Calculations on orthorhombic La2Ti2O7 (space group Cmc2_1) with DFT (r2SCAN) yield a computed largest gap near EF of 3.240 eV and a computed energy separation between the highest filled and lowest empty states of 3.240 eV. Experiment gives La2Ti2O7 (P21) an optical gap of 4.0 eV.
With HSE06+D3(BJ), we obtain for a neutral missing phosphorus atom (site 1 of 4) in rhombohedral ordered AlP0.8As0.2 (space group R3m) (supercell of 30 atoms) (remark: doubtful) a computed largest gap near EF of 0.649 eV and a cell spin magnetic moment of 1 Bohr magnetons.
Calculations on tetragonal ordered Hf0.25Zr0.75O2 (space group I-42m) with DFT-PBEsol yield a computed largest gap near EF of 4.127 eV and a computed energy separation between the highest filled and lowest empty states of 4.127 eV.
With AM05, we obtain for Sn2Si3C5 (space group P3m1) a computed largest gap near EF of 0.945 eV and a computed energy separation between the highest filled and lowest empty states of 0.945 eV.
With DFT-PBEsol, we obtain for As substituting for S in Na3AuS2 (space group R-3c) (12.5% As) a computed largest gap near EF of 1.745 eV and a computed energy separation between the highest filled and lowest empty states of 0.000 eV.
With DFT (r2SCAN), we obtain for triclinic Ti2NbVO8 (space group P1) (remark: doubtful: the moment doesn't fit the electron count, so bands are partly filled on this k-mesh) a computed largest gap near EF of 2.393 eV and a computed energy separation between the highest filled and lowest empty states of 0.000 eV.
Calculations on a neutral carbon-on-germanium antisite defect in hexagonal GeC (space group P-6m2) (supercell of 36 atoms) with hybrid DFT (HSE06) yield a computed largest gap near EF of 1.082 eV and a computed energy separation between the highest filled and lowest empty states of 1.082 eV.
Calculations on rhombohedral ZnTlGaO4 (space group R3m) with hybrid DFT (HSE06) yield a computed largest gap near EF of 1.934 eV and a computed energy separation between the highest filled and lowest empty states of 1.934 eV.
Calculations on a neutral missing oxygen atom (site 1 of 4) in monoclinic ordered Sn0.75Ge0.25O2 (space group P2/m) (supercell of 24 atoms) with DFT (r2SCAN) yield a computed largest gap near EF of 0.652 eV and a computed energy separation between the highest filled and lowest empty states of 0.652 eV.
Calculations on a sheet of GeSSe with HSE06@PBE yield a computed largest gap near EF of 0.701 eV and a computed energy separation between the highest filled and lowest empty states of 0.701 eV.
Calculations on trigonal CdZnSSe (space group P3m1) with PBE0 yield a computed largest gap near EF of 2.417 eV and a computed energy separation between the highest filled and lowest empty states of 2.417 eV. In experiments on Cd0.5Zn0.5S0.5Se0.5 (wurtzite, P63mc), the band gap is 2.45 eV (film, 300 K, optical transmission).
Calculations on a neutral missing zinc atom in rhombohedral ordered Mg0.5Zn0.5O (space group R-3m) (-1.6% equibiaxial strain in (0001) ∥ cubic {111}, supercell size: 28 atoms) with hybrid DFT (HSE06) yield a computed largest gap near EF of 4.146 eV, a computed energy separation between the highest filled and lowest empty states of 0.000 eV and a largest single-site spin moment (m_max) of 0.192 Bohr magnetons. When Mg0.5Zn0.5O (alloy) is measured, the band gap is 4.5 eV (film).